Calculated properties

orthorhombic intermetallic NbNi$_{3}$ (Pmmn, No. 59)
functional: rVV10
heat of formation: -0.31 eV/atom
lab value: formation enthalpy = -130 kJ/mol, or -0.33 eV per atom (give or take 0.049, by calorimetry)